First-principles data

WMoSe2S2 (P-6m2) by r2SCAN+rVV10 => volume per atom 19.3 Å³/atom
Cu2Bi2Ba4O9 (Pmmm) by r2SCAN => volume per atom 17.4 Å³/atom
Fe2Ba3O5 (Immm) by r2SCAN+U => volume per atom 16.9 Å³/atom
InSbO4 (P2_12_12) by r2SCANh => volume per atom 11.9 Å³/atom
Mo2VN3 (P-6m2) by r2SCAN => volume per atom 9.5 Å³/atom
Cs2AgAsI6 (Fm-3m) by r2SCAN => volume per atom 40.7 Å³/atom
MgBi2Te4 (R-3m) by rev-vdW-DF2 => volume per atom 32.5 Å³/atom
Cs2SiSe3 (C2/m) by PBE => volume per atom 39.6 Å³/atom
Zr3RuIr2Sn3 (I-4m2) by r2SCAN => volume per atom 21.4 Å³/atom
Fe2Pb3F10 (Immm) by r2SCAN => volume per atom 14.4 Å³/atom
PaSi3 (Pm-3m) by r2SCAN => volume per atom 17.3 Å³/atom
KCN (Imm2) by r2SCAN => volume per atom 22.6 Å³/atom
CdBaO2 (R-3m) by r2SCANh => volume per atom 16.4 Å³/atom; vs measured: CdBaO2 (Pnma): volume 16.86 Å³/atom (diffraction)
NaB2H7 (Pnn2) by r2SCAN => volume per atom 8.8 Å³/atom
FeZnAg2O4 (P2/m) by r2SCAN => volume per atom 12.2 Å³/atom
K3Au3As2 (R-3m) by r2SCAN => volume per atom 27.7 Å³/atom
Zn3Ni4As (Im-3m) by r2SCAN => volume per atom 11.8 Å³/atom
Ni6Ge2Si (P-62m), nonmagnetic calculation by r2SCAN => volume per atom 11.5 Å³/atom
AlRuMn (Cmmm) by PBE => volume per atom 13.4 Å³/atom
AlPdCoMn (F-43m) by r2SCAN => volume per atom 13.2 Å³/atom
Pd6GdKO8 (Pm-3) by r2SCAN => volume per atom 12.3 Å³/atom
SnInCl5 (P2_1) by HSEsol => volume per atom 30.9 Å³/atom
Ag3F13 (P-1) by PBE => volume per atom 17.5 Å³/atom
AgNdSe2 (R-3m) by r2SCAN+rVV10 => volume per atom 25.0 Å³/atom